MgZn3O4 in Pmm2, -2% biaxial strain in the (001) plane by PBEsol -> a 3.171 Å, b 6.322 Å, c lattice constant 4.676 Å, density 5.039 g/cm³, mean nearest-neighbour (NN) spacing 1.964 Å, shortest center-to-vertex distance in the O coordination polyhedron 1.953 Å
Pb2TiSnO6 in Pmm2, -1.5% biaxial strain in the (001) plane by PBEsol -> a 3.938 Å, b 7.816 Å, c lattice constant 4.253 Å, density 8.587 g/cm³, mean nearest-neighbour (NN) spacing 2.039 Å, shortest center-to-vertex distance in the Pb coordination polyhedron 2.497 Å
tetragonal InTe in I4/mcm by PBE -> a 8.614 Å, c lattice constant 7.222 Å, density 6.009 g/cm³, mean nearest-neighbour (NN) spacing 3.048 Å, shortest center-to-vertex distance in the Te coordination polyhedron 2.860 Å, largest Te–ligand distance in the first coordination shell 2.860 Å; vs experiment: a = 8.437, c = 7.139 Å (TlSe type, tetragonal), density 6.29 g/cm³ (tetragonal)
Ti2Cr2AlN3 in P63mc, -1.5% biaxial strain in the (0001) plane by PBE -> a 2.940 Å, c lattice constant 22.75 Å, density 5.241 g/cm³, mean nearest-neighbour (NN) spacing 2.121 Å, shortest center-to-vertex distance in the Al coordination polyhedron 2.746 Å, largest Al–ligand distance in the first coordination shell 2.940 Å
Pb2ZrTiO6 in Amm2 by LDA -> a 3.987 Å, b 7.944 Å, c lattice constant 8.248 Å, density 8.257 g/cm³, mean nearest-neighbour (NN) spacing 2.027 Å, shortest center-to-vertex distance in the Zr coordination polyhedron 1.970 Å
Mn₂Fe₂SrO₈ in R-3 by PBE+U -> a 4.928 Å, c lattice constant 25.30 Å
Nb₃WS₇Se in P3m1, (0001) biaxial strain, ε = +1% by PBE+D3(BJ) -> a 3.308 Å, c lattice constant 24.05 Å, density 5.579 g/cm³, mean nearest-neighbour (NN) spacing 2.467 Å, shortest center-to-vertex distance in the S coordination polyhedron 2.440 Å, largest S–ligand distance in the first coordination shell 2.469 Å
TaCr3VN5 in Cm by PBEsol -> a 11.57 Å, b 2.744 Å, c lattice constant 5.424 Å, density 8.865 g/cm³, mean nearest-neighbour (NN) spacing 2.000 Å, conventional unit cell angle β 95.10 degrees
CsRb2EuBi4 in Cmcm by PBE+U -> a 7.199 Å, b 18.77 Å, c lattice constant 10.82 Å
ordered In₀.₇₅Ga₀.₂₅Se₀.₅S₀.₅ in P3m1, (0001) biaxial strain, ε = +3% by PBE+D3(BJ) -> a 3.994 Å, c lattice constant 15.80 Å, density 4.839 g/cm³, mean nearest-neighbour (NN) spacing 2.580 Å, shortest center-to-vertex distance in the S coordination polyhedron 2.475 Å, largest S–ligand distance in the first coordination shell 2.562 Å
Al₂Ir in P4/mmm by PBEsol -> a 4.252 Å, c lattice constant 2.794 Å, density 8.091 g/cm³, mean nearest-neighbour (NN) spacing 2.544 Å
In₂Mn₃Re₃C₂ in P4mm, (110) biaxial strain, ε = -0.5% by PBEsol (remark: not the ground state) -> a 4.038 Å, c lattice constant 7.955 Å, density 12.51 g/cm³, mean nearest-neighbour (NN) spacing 2.134 Å, shortest center-to-vertex distance in the Mn coordination polyhedron 1.870 Å, largest Mn–ligand distance in the first coordination shell 2.020 Å
AuCu3-type Sn₃Y in Pm-3m by PBEsol -> a 4.649 Å, density 7.357 g/cm³, mean nearest-neighbour (NN) spacing 3.287 Å; vs experiment: a = 4.667 Å (experimental value quoted from Kawashima et al.)
Sn₆Co₉TbHo₂ in P-62m by PBE -> a 9.163 Å, c lattice constant 4.270 Å
silver metaphosphate in R3m by rev-vdW-DF2 -> a 5.510 Å, density 4.538 g/cm³, mean nearest-neighbour (NN) spacing 1.693 Å
Ti₈CN₇ in Cmmm, (001) biaxial strain, ε = +2% by r²SCAN -> a 6.130 Å, b 12.27 Å, c lattice constant 4.215 Å, density 5.165 g/cm³, mean nearest-neighbour (NN) spacing 2.108 Å, shortest center-to-vertex distance in the Ti coordination polyhedron 2.107 Å
SnReS₂Te₂ in Imm2, (100) biaxial strain, ε = -0.5% by r²SCAN -> a 6.931 Å, b 8.446 Å, c lattice constant 11.38 Å, density 6.225 g/cm³, mean nearest-neighbour (NN) spacing 2.534 Å, shortest center-to-vertex distance in the Te coordination polyhedron 2.744 Å
ordered Si₀.₅Ge₂.₅N₄ in I-4, (001) biaxial strain, ε = -2% by PBE -> a 6.694 Å, c lattice constant 6.917 Å, density 5.393 g/cm³, mean nearest-neighbour (NN) spacing 1.811 Å, shortest center-to-vertex distance in the Ge coordination polyhedron 1.838 Å, largest Ge–ligand distance in the first coordination shell 1.870 Å
PbMg in Pmma, (001) biaxial strain, ε = +1.5% by PBEsol -> a 5.414 Å, b 3.598 Å, c lattice constant 5.272 Å, density 7.488 g/cm³, mean nearest-neighbour (NN) spacing 3.190 Å, shortest center-to-vertex distance in the Mg coordination polyhedron 3.190 Å
ordered In₁.₅Al₀.₅O₃ in R3, (0001) biaxial strain, ε = -1.6% by PBE -> a 5.305 Å, c lattice constant 14.46 Å, density 6.605 g/cm³, mean nearest-neighbour (NN) spacing 2.001 Å, shortest center-to-vertex distance in the O coordination polyhedron 1.919 Å, largest O–ligand distance in the first coordination shell 2.294 Å
R8 silicon, (0001) biaxial strain, ε = +1% by PBE -> a 9.535 Å, c lattice constant 5.632 Å, density 2.524 g/cm³, mean nearest-neighbour (NN) spacing 2.374 Å, shortest center-to-vertex distance in the Si coordination polyhedron 2.367 Å, largest Si–ligand distance in the first coordination shell 2.427 Å; vs experiment: unstrained Si (diamond, Fd-3m): density 2328 kg/m³ (298 K)
ordered Hf₀.₅Zr₀.₅ in P-6m2 by PBE -> a 3.215 Å, c lattice constant 5.121 Å, density 9.769 g/cm³, mean nearest-neighbour (NN) spacing 3.163 Å
PtRu₅NbTa in Pmm2, (001) biaxial strain, ε = -2% by PBE -> a 3.827 Å, b 3.835 Å, c lattice constant 7.967 Å, density 13.84 g/cm³, mean nearest-neighbour (NN) spacing 2.709 Å, shortest center-to-vertex distance in the Ru coordination polyhedron 2.709 Å
Bi₂SSeTe in R3m, (0001) biaxial strain, ε = -0.5% by PBE+D3(BJ) -> a 4.150 Å, c lattice constant 28.83 Å, density 7.606 g/cm³, mean nearest-neighbour (NN) spacing 2.944 Å, shortest center-to-vertex distance in the S coordination polyhedron 2.960 Å, largest S–ligand distance in the first coordination shell 2.999 Å